| crystal | space group | observed | method | result |
|---|---|---|---|---|
| Sr2CoH6I | R3m | - | HSE06 | calculated least direct gap 4.44 eV |
| rhombohedral Sr$_{2}$SnB$_{6}$S$_{12}$ | R-3 | - | HSE06 | calculated least direct gap 2.70 eV; calculated band gap with spin-orbit coupling 2.37 eV |
| monoclinic BiSb$_{2}$AsO$_{6}$ | P2$_{1}$ | - | r2SCAN+rVV10 | calculated least direct gap 2.51 eV |
| Tl2TeO3 | P63 | - | HSE06 | calculated least direct gap 3.83 eV; density 6.24 g/cm³ |
| monoclinic Sr(IO$_{3}$)$_{2}$·H$_{2}$O | C2/c | - | HSE06 | calculated least direct gap 5.23 eV |
| Zn2BeTe3 | Imm2 | - | HSE06 | calculated least direct gap 2.78 eV; density 5.43 g/cm³; energy above competing phases 15 meV/atom |
| hexagonal KZnSb | P6$_{3}$/mmc | - | HSE06 | calculated least direct gap 1.25 eV; density 3.95 g/cm³; energy above competing phases -104 meV/atom |
| rhombohedral RbNa(BH$_{4}$)$_{2}$ | R-3m | - | HSE06 | calculated least direct gap 7.25 eV |
| stannite Cu$_{2}$HgGeTe$_{4}$ | - | density = 6.783 g/cm³ (stannite, 300 K, X-ray) | HSE06 | calculated least direct gap 0.42 eV; density 6.56 g/cm³; energy above competing phases -14 meV/atom |
| Li2ThSb2 | P-3m1 | - | HSE06 | calculated least direct gap 1.40 eV |
| wurtzite BP | - | BP (F-43m): smallest direct gap = 4.25 eV (film, photo- and electroreflectance) | HSE06 | calculated least direct gap 3.62 eV |
| ordered Hg₀.₅Zn₀.₅BeTe₂ | I-4, No. 82 | - | HSE06 | calculated least direct gap 2.23 eV; calculated band gap with spin-orbit coupling 1.83 eV |
| K2PtAs2 | Cmcm | - | HSE06 | calculated least direct gap 1.96 eV |
| orthorhombic PbSnI$_{4}$ | Pmm2 | - | HSE06+D3 | calculated least direct gap 1.96 eV; calculated band gap with spin-orbit coupling 1.51 eV; density 5.73 g/cm³; energy above competing phases 43 meV/atom |
| tetragonal CsTaSeF$_{4}$ | P4/m | - | r2SCAN+rVV10 | calculated least direct gap 2.66 eV |
| fergusonite LaNbO$_{4}$ | - | optical gap = 4.35 eV (from a fit that allows for excitons, at an unstated temperature, by diffuse reflectance, on a powder) | HSE06 | calculated least direct gap 5.44 eV |
| rhombohedral NaYS$_{2}$ | R-3m | - | HSE06 | calculated least direct gap 4.15 eV |
| Cd3O2S | Cmc21 | - | HSE06 | calculated least direct gap 1.47 eV; density 5.90 g/cm³ |
| orthorhombic NaNb$_{2}$O$_{4}$Br$_{3}$ | Cmm2 | - | HSE06 | calculated least direct gap 1.48 eV |
| rhombohedral CsWF$_{7}$ | R3 | - | HSE06 | calculated least direct gap 6.45 eV |
| tetragonal KAg$_{2}$VO$_{4}$ | I-42m | - | HSE06 | calculated least direct gap 2.65 eV |
| trigonal In$_{3}$Se$_{3}$Cl | P3m1 | - | HSE06+D3 | calculated least direct gap 1.45 eV; density 5.40 g/cm³; energy above competing phases 73 meV/atom |
| rhombohedral CsClF$_{2}$ | R-3m | - | HSE06 | calculated least direct gap 5.80 eV; density 3.69 g/cm³ |
| monoclinic Hg$_{3}$TiTcO$_{3}$F$_{7}$ | Pc | - | HSE06 | calculated least direct gap 2.31 eV |